Task: estimate the r2SCAN result for TiNbSn2As2 in P4mm, No. 99.
Answer: density 7.338 g/cm³, mean distance to the nearest neighbour 2.685 Å, lattice constant a 3.833 Å, lattice constant c 8.132 Å and mean distance from the Sn site to its 8 nearest neighbours 2.849 Å

Q: What does PBEsol give for HfWN in P31m, No. 157?
A: The density of states within about 0.2 eV of the Fermi level is 0.296 states/eV per atom, the shear modulus (Hill average) is 155.8 GPa, the Young's modulus (Hill average) is 393.7 GPa, the elastic constant C11 is 485.7 GPa, the elastic constant C12 is 142.6 GPa and the elastic constant C13 is 195.2 GPa.

Q: What does r2SCAN give for Cu2InGaTe4 in I-4 (remark: doubtful)?
A: The mean electronic relative permittivity is 8.678 and the long-wavelength refractive index (mean over directions) is 2.946.

Q: What does PET-MAD-S 1.6+D3(BJ) (machine-learned potential) give for wurtzite InAs in P63mc (-1.6% uniaxial strain along [0001])?
A: The volume is 27.8 Å³ per atom.
In the lab, unstrained InAs (F-43m) shows a volume of 27.79 Å³/atom (diffraction).

Task: estimate the HSE06 result for Cd2TaAlB8 in P6/mmm, No. 191.
Answer: density of states within about 0.4 eV of the Fermi level 0.134 states/eV per atom

Task: estimate the GAM result for MgSc2GeO6 in P-3m1, No. 164 (-0.8% biaxial strain in the (0001) plane).
Answer: energy relative to the unstrained cell 0.265 meV/atom and mean in-plane stress, positive in tension -1.301 GPa

Task: estimate the HSE06 result for FeNi3Al4 in P4/mmm, No. 123 (+1.2% biaxial strain in the (100) plane).
Answer: volume 11.8 Å³ per atom

Q: What does HSE06+D3(BJ) give for GaClBr2 in P1, No. 1 (on the lattice of InClBr2)?
A: The calculated smallest direct gap is 3.605 eV.

Q: What does rMS-RPBEl give for LaZr3N4 in Cmmm, No. 65 (remark: doubtful: it includes the strain energy of another functional's geometry)?
A: The energy of formation is -1.47 eV per atom.

Task: estimate the LDA (VWN) result for CdAt2 in P-3m1, No. 164.
Answer: calculated band gap 1.15 eV

Task: estimate the WC result for SrCu4P2 in R-3m.
Answer: density of states within about 0.2 eV of the Fermi level 0.233 states/eV per atom

Task: estimate the PBEsol result for Ti2CAs in R3m.
Answer: elastic Debye temperature 518.7 K

Q: What does HISS give for PtSBr2 in P21/m, No. 11 (+1% biaxial strain in the (100) plane)?
A: The calculated band gap is 2.48 eV.

Q: What does r2SCAN give for MgScZr2N in P4/mmm, No. 123?
A: The density of states within about 0.2 eV of the Fermi level is 0.444 states/eV per atom, the Drude plasma energy (mean over directions) is 3.765 eV, the Drude plasma energy (in the basal plane) is 3.718 eV, the Drude plasma energy (along c) is 3.857 eV, the resistivity times mean free path, ρλ (mean over directions) is 16.72 10⁻¹⁶ Ω m² and the resistivity times mean free path, ρλ (in the basal plane) is 17.20 10⁻¹⁶ Ω m².

Q: What does HISS give for HfTa3CN3 in Amm2, No. 38?
A: The density of states within about 0.2 eV of the Fermi level is 0.215 states/eV per atom.

Q: What does HSE06 give for Sn2Se in P63/mmc, No. 194?
A: The lowest optical phonon at the zone centre (negative if imaginary) is -51.04 cm⁻¹.

Q: What does HSE06 give for BaCuF4 in P4/mbm, No. 127?
A: The net moment is 0.17 μB per atom.

Q: What does r2SCAN give for Cs2ZnSnCl6 in Fm-3m, No. 225?
A: The mean electron mass is 0.33 electron masses.

Q: What does PBEsol give for ordered Ga0.25Al0.75P0.25As0.75 in Pm, No. 6?
A: The bulk modulus is 75 GPa.

Q: What does PBEsol give for BaMnGe in P4/nmm, No. 129?
A: The lattice constant a is 4.005 Å, the lattice constant c is 10.13 Å, the density is 5.415 g/cm³, the mean distance to the nearest neighbour is 2.709 Å, the shortest distance from Ba to its first shell of neighbours is 3.287 Å and the longest distance from Ba to its first shell of neighbours is 3.287 Å.
When BaMnGe (P4/nmm) is measured, a = 4.521, c = 7.906 Å (diffraction).

Q: What does HSE06 give for Sr2ZrSnO6 in Pm, No. 6?
A: The calculated smallest direct gap is 4.547 eV.

Q: What does r2SCAN give for Ba2AuCu in Amm2, No. 38 (on the lattice of Ca2AuCu)?
A: The density of states within about 0.2 eV of the Fermi level is 0.810 states/eV per atom, the mean Fermi velocity is 4.131 10⁵ m/s, the Drude plasma energy (mean over directions) is 4.408 eV and the resistivity times mean free path, ρλ (mean over directions) is 12.60 10⁻¹⁶ Ω m².

Q: What does HSE06 give for ordered Ta1.5Nb2.5Pt in Amm2, No. 38?
A: The volume is 17.3 Å³ per atom.

Q: What does LDA give for CuAgB2S4 in I-4, No. 82?
A: The volume is 14.5 Å³ per atom.

Q: What does DD-RSH-CAM+SOC give for LaNaOS in P4/nmm, No. 129?
A: The calculated band gap is 4.88 eV.

Task: estimate the MACE-MPA-0 (machine-learned potential) result for HfNbSn in Fmm2.
Answer: volume 20.4 Å³ per atom

Task: estimate the B3PW91 result for antiperovskite Sr3NSb.
Answer: calculated band gap 1.34 eV
In experiments on Sr3NSb (Pm-3m), the band gap is 1.15 eV (powder, diffuse reflectance).

Task: estimate the r2SCAN result for HfPd3 in Pm-3m.
Answer: volume 15.8 Å³ per atom
Measurements on HfPd3 (P63/mmc) find a volume of 15.57 Å³/atom (diffraction).

Task: estimate the LDA result for TiCd2Sn in P4/mmm, No. 123 (on the lattice of TiAu2Sn).
Answer: calculated band gap 0.00 eV

Task: estimate the DD-r2SCANH result for hexagonal InGaO3 in P63/mmc (-1.5% uniaxial strain along [11-20]).
Answer: calculated smallest direct gap 4.633 eV
As measured, unstrained InGaO3 (β-Ga2O3 type, C2/m) has a band gap of 3.3 eV (approximate).

Q: What does PBEsol+D3(BJ) give for Ca6MgCd3InGa in I4mm?
A: The density of states within about 0.4 eV of the Fermi level is 0.625 states/eV per atom.

Q: What does r2SCAN give for Ca2SnSe2S in Imm2, No. 44?
A: The volume is 25.8 Å³ per atom.